Simulation summary

pyrochlore La2Ti2O7 in Fd-3m, No. 227, uniaxially strained by +0.5% along [110] by HSE06 -> calculated band gap E_g 4.30 eV [observed: unstrained La2Ti2O7 (P21): optical gap = 4.0 eV]
ordered BaAgP0.5Sb0.5 in P-6m2, No. 187 by MS2 -> calculated band gap E_g 0.00 eV
ordered InSb0.5As0.5 in P-4m2, No. 115 by PBE0 (remark: doubtful: the run may have ended in a false, metastable or unconverged electronic or spin state) -> calculated band gap E_g 0.00 eV [observed: InSb0.5As0.5 (alloy, zinc blende, F-43m): band gap = 0.11 eV (film, 5 K, magneto-infrared transmission)]
V2IrNiSi2 in R3m, No. 160 by PBE -> calculated band gap E_g 0.00 eV
LiFePO4 in R-3, No. 148, +1.5% biaxial strain parallel to (0001) by LDA+U (remark: not the ground state) -> calculated band gap E_g 0.00 eV
Pb2SSe in C2/m by r2SCANh -> calculated band gap E_g 1.09 eV [observed: PbS0.5Se0.5 (alloy, Fm-3m): band gap = 0.33 eV (300 K)]
MgGe2SnS5 in P3m1 by LDA -> calculated band gap E_g 0.00 eV
Mo2ZrVSe8 in P-3m1, No. 164 by RPBE -> calculated band gap E_g 0.00 eV
ordered Mg0.5Hg0.5Cl2, ultrathin sheet by HSE06 -> calculated band gap E_g 3.71 eV
ordered In0.5Ga0.5Se0.5Te0.5 in R3m, No. 160, -2.4% biaxial strain parallel to (0001) by HSE06@PBE -> calculated band gap E_g 1.31 eV
Al2S3 in R-3c, No. 167 by GLLB-SC -> calculated band gap E_g 4.29 eV [observed: Al2S3 (α, P61): band gap = 4.1 eV (300 K)]
HfCoGe2Si2 in R3m by AM05 -> calculated band gap E_g 0.00 eV
ordered Cd0.5Hg0.25Zn0.25S in P3m1, No. 156, ordering with P3m1 symmetry, 30% of pairs unlike by revPBE -> calculated band gap E_g 0.79 eV
rock-salt CsBr by HSE06 -> calculated band gap E_g 5.37 eV [observed: CsBr (CsCl type, Pm-3m): band gap = 7.3 eV (mostly low-temperature values)]
Rb2CaHfSe4 in C2/m, +1.2% uniaxial strain along [100] by GLLB-SC -> calculated band gap E_g 2.12 eV
C14 Laves phase NbCo2 by PBE -> calculated band gap E_g 0.00 eV [observed: NbCo2 (MgCu2 type, Fd-3m): band gap = 0 eV (a metal, no gap)]